Computed values

## L10 titanium aluminide
EAM (force field) results
volume: 17.4 Å³/atom

## hexagonal AgGa (P-6m2)
DFT-PBEsol results
volume: 16.5 Å³/atom
measured: AgGa (Pm-3m): volume 15.94 Å³/atom (diffraction)

## tetragonal TaZrC2 (P4/mmm)
PET-MAD-S 1.6 (machine-learned potential) results
energy of formation: -0.88 eV/atom

## trigonal TiMoGe (P3m1)
DFT-PBEsol results
lowest optical phonon at the zone centre (negative if imaginary): 139.2 cm⁻¹

## cubic zinc sulfide
DFT-HSE06 results
calculated band gap: 3.49 eV
measured: band gap 3.84 eV (β, zincblende)

## B3 beryllium telluride, ε_biax = +2.4% in the (110) plane
PBE+D4 results
calculated smallest direct gap: 3.237 eV
measured: unstrained BeTe (F-43m): smallest direct gap 4.2 eV

## tetragonal AgZnPS4 (I-4)
DFT-PBEsol results
remark: without LO-TO splitting
top optical phonon: 526 cm-1

## NbW (Pm-3m), 1 + 1 superlattice
DFT-PBEsol results
electron-phonon coupling constant λ: 0.258
electrons' mean free path at 300 K: 17.64 nm

## hexagonal Nb2VCN2 (P-6m2)
MACE-MPA-0 (machine-learned potential) results
bulk modulus: 286 GPa

## CaNi2Si2 (I4/mmm)
DFT-PBE results
energy of formation: -0.63 eV/atom

## Al3PSb2 (I-4m2)
DFT-r2SCAN results
calculated smallest direct gap: 1.202 eV

## orthorhombic VMoN2 (Imm2)
DFT-PBEsol results
lowest optical phonon at the zone centre (negative if imaginary): 273.0 cm⁻¹
electron-phonon coupling constant λ: 0.355
electrons' mean free path at 300 K: 7.804 nm

## cubic cesium silver antimony chloride, ε_biax = +1.2% in the (111) plane
DFT-r2SCAN results
lattice constant a: 10.74 Å
density: 3.803 g/cm³
mean distance to the nearest neighbour: 2.883 Å
shortest distance from Ag to its first shell of neighbours: 2.712 Å
longest distance from Ag to its first shell of neighbours: 2.712 Å
strain normal to the (111) plane: -1.276 %
measured: unstrained Cs2AgSbCl6 (Fm-3m): a = 10.701 Å (powder X-ray diffraction)

## trigonal CaZn2As2 (P-3m1)
DFT-PBEsol results
remark: without LO-TO splitting
top optical phonon: 214 cm-1

## HfZrN2 (R3m)
DFT-PBEsol results
lowest optical phonon at the zone centre (negative if imaginary): 113.3 cm⁻¹

## orthorhombic TiTaCu2 (Pmmm)
DFT-r2SCAN results
energy of formation: 0.05 eV/atom

## hexagonal HfZr3N4 (P-6m2)
DFT-PBEsol results
energy of formation: -1.88 eV/atom

## rock-salt NaCl (Fm-3m)
DFT-PBEsol results
lattice constant a: 5.604 Å
density: 2.206 g/cm³
mean distance to the nearest neighbour: 2.802 Å
mean distance from Cl to its 6 nearest neighbours: 2.802 Å
measured: a = 5.64 Å (298 K), density 2.163 g/cm³ (cubic, single crystal, 298 K)

## Sm-type lithium
DFT-PBEsol results
density of states within about 0.4 eV of the Fermi level: 0.471 states/eV per atom
Drude plasma energy (mean over directions): 6.509 eV
Drude plasma energy (in the basal plane): 6.420 eV
Drude plasma energy (along c): 6.684 eV
resistivity times mean free path, ρλ (mean over directions): 9.599 10⁻¹⁶ Ω m²
resistivity times mean free path, ρλ (in the basal plane): 9.734 10⁻¹⁶ Ω m²
measured: Li (Im-3m): plasma energy 6.4 eV (Drude fit to optical data)

## AgCuTi (P3m1)
PET-OMat-S (machine-learned potential) results
lowest optical phonon at the zone centre (negative if imaginary): 73.93 cm⁻¹

## RuSe2 (P42/mnm)
MACE-MPA-0 (machine-learned potential) results
volume: 20.6 Å³/atom
measured: RuSe2 (Pa-3): volume 17.42 Å³/atom (diffraction)

## zincblende cadmium sulfide (F-43m), 0.5 GPa
PET-MAD-S 1.6 (machine-learned potential) results
volume: 25.2 Å³/atom
measured: CdS (F-43m) at ambient pressure: volume 24.81 Å³/atom (diffraction)

## cubic AlGa2 (Fm-3m)
DFT-PBEsol results
remark: doubtful
density of states within about 0.2 eV of the Fermi level: 0.418 states/eV per atom
mean Fermi velocity: 12.22 10⁵ m/s

## tetragonal ScAlN2 (P4/mmm), ε = +3.6% along [110], all other strain components zero
B3LYP results
calculated band gap: 2.34 eV